Calculations on Ge7C [P-43m] (+0.8% biaxial strain in the (111) plane) with GFN1-xTB (tight binding) yield a mean atomic volume of 21.5 A^3/atom.

With HSE06+D3, we obtain for C12H14Cl2N2O8 [No. 2] (at 1.5 GPa) a mean atomic volume of 9.3 A^3/atom. In the lab, C12H14Cl2N2O8 (P-1) at ambient pressure shows a volume of 10.17 Å³/atom (120 K, diffraction).

Calculations on Cu3MoTi4 [No. 123] (-1.6% uniaxial strain along [100]) with PBEsol yield a magnetization M of 0.22 Bohr magnetons per atom.

Calculations on ZnAgCuBr4 [No. 1] (P1 order with 50% unlike pairs) with PBEsol yield a mean atomic volume of 26.3 A^3/atom.

Calculations on Cu2CoAl3 [P4/mmm] with PBEsol yield a D_calc of 5.990 g/cc, a ⟨dNN⟩ of 2.504 angstrom, an a of 2.905 angstrom, a lattice constant c of 8.770 angstrom and a ⟨d⟩ from the Cu site to its 14 NNs of 2.711 angstrom.

Calculations on CdPb3Se4 [No. 139] with HSE12s yield a calculated Eg of 0.46 eV.

With MACE-MPA-0 (machine-learned potential), we obtain for IrCr5 [No. 123] a mean atomic volume of 12.4 A^3/atom.

Calculations on Anh-B (Mg14Si5O24) (+2% biaxial strain in the (001) plane) with HSE06 yield a calculated Eg of 6.45 eV.